First-principles data

rock-salt HfC [Fm-3m] by r²SCAN → V/N 12 Å³/atom
Sr2CdSiF2 [P63/mmc] by r²SCAN → V/N 22 Å³/atom
CrB₂ (chromium diboride) [R3̄m, rhombohedral] by r²SCAN → V/N 8 Å³/atom [expt.: CrB2 (P6/mmm): volume 7.82 Å³/atom (diffraction)]
AlN (aluminum nitride) by r²SCAN+rVV10 → V/N 10 Å³/atom [expt.: volume 10.43 Å³/atom (diffraction)]
CsCl-type YAl by r²SCAN → V/N 23 Å³/atom
VWB₃ [Cmcm, orthorhombic] by r²SCAN → V/N 9 Å³/atom
Fe₈Co₇B₂ [P4/mbm, tetragonal] by r²SCAN → V/N 11 Å³/atom
chalcopyrite CaGeN₂ by r²SCAN → V/N 13 Å³/atom
CuTaO₃ [C2/m, monoclinic] by r²SCAN+U → V/N 14 Å³/atom
ErRuIr [Imma, orthorhombic] by r²SCAN → V/N 17 Å³/atom
Mg₂HfInB₄ [P6̄m2, hexagonal] by r²SCAN → V/N 13 Å³/atom
Th2Zr2Ir [I4/mmm] by r²SCAN → V/N 25 Å³/atom